At the hybrid DFT (HSE06) level, scheelite YLF shows a computed energy gap of 10.27 eV. When it is measured, the optical gap is 10.5 eV (host band transition energy).

According to DFT (r2SCAN), iridium diselenide (Pnma) has a volume per atom of 19.8 Å³/atom. In the lab, it shows a volume of 19.35 Å³/atom (diffraction).

At the RPA level, hexagonal vanadium disilicide (at the r2SCAN geometry) shows an enthalpy of formation of -0.40 eV atom⁻¹. When VSi2 (P6422) is measured, the formation enthalpy is -112 kJ/mol (give or take 0.021, by high-temperature calorimetry).

At the vdW-DF2 level, Sn5Cu6 (C2/c) shows a volume per atom of 21.0 Å³/atom. Experimentally, it has a volume of 17.78 Å³/atom (diffraction).

According to optB86b-vdW, AlB2-type VB2 (P6/mmm) has an isotropic shear modulus of 244 GPa, a Young's modulus (isotropic average) of 570 GPa, an effective isotropic Poisson ratio of 0.170, a single-crystal elastic constant C11 of 685 GPa, a single-crystal elastic constant C12 of 122 GPa and a single-crystal elastic constant C13 of 129 GPa. As measured, it has a Young's modulus of 510 GPa.

According to hybrid DFT (HSE06), beta-Ga2O3 (C2/m) has a length of lattice vector a of 12.278 Å, a unit-cell edge length b of 3.042 Å, a unit cell dimension c of 5.809 Å and an angle β between lattice vectors a and c of 103.83 degrees. In the lab, Ga2O3 (C2/m) shows a = 4.982, c = 13.433 Å (298 K, on the paper's own axes).

According to DFT (r2SCAN), Cd3As2 (I41/acd) has a length of lattice vector a of 12.727 Å and a unit cell dimension c of 25.637 Å. In experiments on it, a = 12.67, c = 25.48 Å (α, body-centered tetragonal, single crystal, X-ray Weissenberg photographs).

According to LAK, cesium dihydrogen phosphate (P21/m) has a bulk elastic modulus of 27 GPa.

According to vdW-DF2, In2BP3O12 (P63/m) has a length of lattice vector a of 8.343 Å and a unit cell dimension c of 7.955 Å. In the lab, it shows a = 8.17, c = 7.737 Å (293 K, diffraction).

According to vdW-DF3-opt2, filled skutterudite Ru4PrP12 has an enthalpy of formation of -0.70 eV atom⁻¹.

According to SCAN, KH3Se2O6 (Pbcn) has a computed energy gap of 5.06 eV. Experiment gives it an optical gap of 4.9 eV (single crystal, 298 K, approximate value, optical absorption edge).

According to SCAN, Rh2Y (Fd-3m) has an enthalpy of formation of -0.82 eV atom⁻¹. Measurements on it find a formation enthalpy of -196.2 kJ/mol (powder, direct synthesis calorimetry at 1473 K).

At the r2SCAN+rVV10 level, Cd4As2Br3 (Pa-3) shows a cohesive energy E_coh of 2.38 eV atom⁻¹.

According to hybrid DFT (HSE06), osmium digermanide (C2/m) has a volume per atom of 15.5 Å³/atom.

At the PBE+D3 level, antifluorite potassium oxide shows a computed minimum direct band gap of 2.42 eV.

At the DFT (PBE) level, InBa2SbSe5 (Cmc21) shows an enthalpy of formation of -1.19 eV atom⁻¹.